LiYO2 (lithium yttrium oxide) [P4/nmm] / MGGAC / optical absorption threshold at 10 per micron 5.827 eV / reflectance (589 nm) 9.632 % / refractive index at 589 nm 1.900 / k at 589 nm 0.006 / refractive index at 193 nm 2.356 / k at 193 nm 0.476
K2S5 (dipotassium pentasulfide) [C2/m] / r2SCANh / cell volume per atom 25 Å3/atom; vs measured: K2S5 (P212121): volume 26.66 Å³/atom (diffraction)
TaRh intermetallic [Cmmm] / PBEsol / cell volume per atom 15 Å3/atom
Fe5Co4Pt intermetallic [P4/mmm], +3.6% strain along the [001] axis, no transverse cell relaxation / LDA / near-Fermi-level density of states (DOS, window half-width ≈ 0.2 eV) 0.836 states/eV per atom / degree of spin polarisation around EF -58.15 % / max. atomic spin moment ms 2.849 μB
Pt3Au intermetallic [Pm-3m] / MACE-MPA-0 (machine-learned potential) / cell volume per atom 16 Å3/atom
Ti5Al11 intermetallic [P4mm], +1.2% [110] uniaxial strain / r²SCAN / near-Fermi-level density of states (DOS, window half-width ≈ 0.4 eV) 0.440 states/eV per atom / strain energy 1.426 meV/atom / uniaxial stress (tension positive) 2.558 GPa
CoAgAu5 [R3m], spins alternating (0001) planes / r²SCAN (remark: doubtful) / energy difference ΔE relative to the calculation started from ferromagnetic (FM) order 43.04 meV per Co atom
AlSiSb [P-3m1] / PBEsol / cell volume per atom 26 Å3/atom